Formula  Symmetry  Method  Remark  Result  experimental value
WC-type NbN  P-6m2  DFT (LDA)  without LO-TO splitting  highest zone-center phonon frequency 554 cm⁻¹  -
orthorhombic Pt₅Ag  #65  MACE-MPA-0 (machine-learned potential)  -  shear modulus (Hill average) 56.33 GPa; Young's modulus (Hill average) 155.0 GPa; Poisson's ratio (Hill average) 0.376; longitudinal speed of sound in a polycrystal 3.866 km/s; transverse speed of sound in a polycrystal 1.725 km/s; elastic Debye temperature 230.7 K  -
hexagonal Mg₅Zn  #189  vdW-DF3-opt1  -  density of states within about 0.2 eV of the Fermi level 0.366 states/eV per atom  -
tetragonal beryllium chloride (BeCl₂)  #122  DFT-r2SCAN  -  volume 21 Å³ per atom  BeCl2 (Ibam): volume 22.58 Å³/atom (diffraction)